First-principles data

## ordered W0.8Mo0.2N (P-6m2), under biaxial strain of +2% in the (0001) plane, other dimensions fixed
GGA-PBEsol results
density of states within about 0.2 eV of the Fermi level: 0.557 states/eV per atom
energy relative to the unstrained cell: 20.26 meV/atom
mean in-plane stress, positive in tension: 15.85 GPa

## Pd2CoTi3Ge3 (Amm2)
r²SCAN results
density of states within about 0.2 eV of the Fermi level: 0.695 states/eV per atom

## BaPt5 (P6/mmm), -0.75% biaxial strain in the (0001) plane
GGA-PBE results
density of states within about 0.2 eV of the Fermi level: 0.651 states/eV per atom
energy relative to the unstrained cell: 1.646 meV/atom
mean in-plane stress, positive in tension: -1.628 GPa

## La2CoTiO6 (Fm-3m)
GGA-PBEsol results
density of states within about 0.2 eV of the Fermi level: 0.218 states/eV per atom
spin polarisation near the Fermi level: 99.47 %
largest spin moment on one atom: 0.885 μB
experiment: La2CoTiO6 (P21/c): ordered moment 2.88 μB (for Co, 1.5 K, neutron powder diffraction)

## PbCuKN2 (P-4m2)
GGA-PBE results
density of states within about 0.2 eV of the Fermi level: 0.794 states/eV per atom

## CsCl-type CoHf
WC results
remark: not the ground state
density of states within about 0.2 eV of the Fermi level: 1.064 states/eV per atom
mean Fermi velocity: 3.845 10⁵ m/s
spin polarisation near the Fermi level: -14.02 %
largest spin moment on one atom: 0.490 μB

## Ni2Al3 (R-3m)
GGA-PBE results
density of states within about 0.2 eV of the Fermi level: 0.630 states/eV per atom

## InCu (P4/mmm)
PW91 results
density of states within about 0.2 eV of the Fermi level: 0.365 states/eV per atom
mean Fermi velocity: 11.19 10⁵ m/s

## Co2Pt2PdNi (C2/m), -1% biaxial strain in the (001) plane
BLYP results
density of states within about 0.2 eV of the Fermi level: 1.088 states/eV per atom
spin polarisation near the Fermi level: -62.08 %
largest spin moment on one atom: 1.895 μB

## Cd3Ni (Pm-3m), in the unit cell of PdCd3
GGA-PBEsol results
density of states within about 0.2 eV of the Fermi level: 0.431 states/eV per atom
mean Fermi velocity: 8.721 10⁵ m/s
largest spin moment on one atom: 0.000 μB

## TiCoPtAl (Pmmm)
GGA-PBE results
density of states within about 0.2 eV of the Fermi level: 0.729 states/eV per atom
mean Fermi velocity: 3.108 10⁵ m/s
spin polarisation near the Fermi level: 26.83 %
largest spin moment on one atom: 0.911 μB

## IrGa2 (P4/mmm), in the unit cell of Ga2Cu
rSCAN results
density of states within about 0.2 eV of the Fermi level: 0.355 states/eV per atom
mean Fermi velocity: 8.428 10⁵ m/s

## Ag2NiMn (P4/mmm), in the unit cell of MnNiZn2
GGA-PBE results
density of states within about 0.2 eV of the Fermi level: 0.583 states/eV per atom
mean Fermi velocity: 4.301 10⁵ m/s
spin polarisation near the Fermi level: -44.08 %
largest spin moment on one atom: 3.539 μB

## InAgB2C2 (P-3m1), pressure: 3 GPa
GGA-PBE results
density of states within about 0.2 eV of the Fermi level: 0.188 states/eV per atom

## Sn4C3Ge (Amm2)
PBE+D3(BJ) results
density of states within about 0.2 eV of the Fermi level: 0.070 states/eV per atom

## fluorite-type NiSi2, -1% axial strain in the [111] direction
DFT-LDA results
density of states within about 0.2 eV of the Fermi level: 0.288 states/eV per atom
mean Fermi velocity: 6.635 10⁵ m/s
energy relative to the unstrained cell: 0.874 meV/atom
uniaxial stress, positive in tension: -2.279 GPa

## B2NSb (P-3m1)
rev-vdW-DF2 results
density of states within about 0.2 eV of the Fermi level: 0.288 states/eV per atom

## 4H-Au (P63/mmc), +1.5% uniaxial strain along [0001], other dimensions held
PW91 results
remark: doubtful: the k-mesh, or the interpolation on it, may be too coarse
density of states within about 0.2 eV of the Fermi level: 0.294 states/eV per atom

## bcc V, pressure: 2.5 GPa
GGA-PBE results
density of states within about 0.2 eV of the Fermi level: 1.762 states/eV per atom
mean Fermi velocity: 3.972 10⁵ m/s

## WNbS2Se2 (P3m1)
rev-vdW-DF2 results
density of states within about 0.2 eV of the Fermi level: 0.476 states/eV per atom

## MoWGeSi3 (Amm2), -2.25% axial strain in the [010] direction
r²SCAN results
remark: doubtful
density of states within about 0.2 eV of the Fermi level: 0.086 states/eV per atom

## PbHgO2 (Pmma)
GGA-PBE results
density of states within about 0.2 eV of the Fermi level: 0.232 states/eV per atom

## Mo3ZrN4 (P-3m1), +3.38% [1-100]/[0001] shear strain
r²SCAN+D3(BJ)-ATM results
density of states within about 0.2 eV of the Fermi level: 0.376 states/eV per atom

## Zr2Hf2CN3 (R3m)
GGA-PBEsol results
density of states within about 0.2 eV of the Fermi level: 0.282 states/eV per atom